With PET-OMat-S (machine-learned potential), we obtain for BaNCTeCl (P21/m) (-2.4% biaxial strain in the (100) plane) a strain energy of 2.672 meV atom⁻¹ and a mean in-plane stress σ_∥ (positive = tensile) of -0.723 GPa.

Calculations on MoW (Cmmm) (-3% biaxial strain in the (100) plane) with GGA-PBE yield a DOS within ~0.2 eV of E_F of 0.542 states/eV per atom, a strain energy of 52.41 meV atom⁻¹ and a mean in-plane stress σ_∥ (positive = tensile) of -17.69 GPa.

With PBE+U, we obtain for CrPtCuF6 (P-31c) a cell volume per atom of 13 A^3/atom.

Calculations on Sc3LuLa4O12 (P-1) with GGA-PBE yield a calculated minimum direct band gap of 3.812 eV.

As measured, SiC (R3m) at ambient pressure has a volume of 10.34 Å³/atom (diffraction). Calculations on SiC (silicon carbide) (P63/mmc) (at 4 GPa) with vdW-DF2 yield a cell volume per atom of 15 A^3/atom.

Calculations on AlGa2As3 (I-4m2) with r2SCAN+D3(BJ) yield a longitudinal wave velocity of the polycrystalline aggregate of 5.409 km s⁻¹, a S-wave velocity of the polycrystalline material of 3.127 km s⁻¹ and a Debye temperature (elastic) of 365.4 K.

Calculations on Co6MoW (P4/mmm) with EAM (force field) yield a min. optical phonon freq. at Γ (imag. as negative) of 108.3 cm^-1.

Calculations on Sn8CoY2 (P4/mmm) with GGA-PBE yield a min. optical phonon freq. at Γ (imag. as negative) of 33.90 cm^-1.

With GGA-PBEsol, we obtain for Mo3ZrN4 (P-3m1) (at 9 GPa) a calculated E_gap of 0.0 eV.

Calculations on GaInAsBi (P3m1) with DFT-LDA yield a bulk modulus B of 53 GPa.

Calculations on MoReS3Se (P3m1) (+3.6% biaxial strain in the (0001) plane) with r²SCAN yield a magnetization M of 0.1 μB/atom.

With GGA-PBE, we obtain for TaZrSi2 (Pmmm) (at 16 GPa) a cell volume per atom of 15 A^3/atom.

With AM05, we obtain for MoCrN2 (P4/mmm) a cell volume per atom of 9 A^3/atom.

Calculations on NiFe7 (P4/mmm) (+3% shear strain between [110] and [001]) with GGA-PBE yield a DOS within ~0.2 eV of E_F of 1.083 states/eV per atom, a spin polarization P close to the Fermi level of -18.09 %, a highest spin moment of any atom of 2.683 μ_B, a strain energy of 2.627 meV atom⁻¹ and a σ_shear of 2.525 GPa.

With GGA-PBE, we obtain for ReMo (R-3m) (at 16 GPa) a DOS within ~0.2 eV of E_F of 0.862 states/eV per atom, a mean Fermi speed of 6.693 10⁵ m/s and a H − H(P3m1) of -0.980 meV atom⁻¹.

Calculations on GeSnO3 (Pm-3m) with PET-MAD-S 1.6 (machine-learned potential) yield a polycrystalline shear modulus in the Voigt-Reuss-Hill approximation of 79.00 GPa, an E_VRH of 206.8 GPa, a C11 of 329.5 GPa, a C12 of 105.2 GPa and a C44 of 62.28 GPa.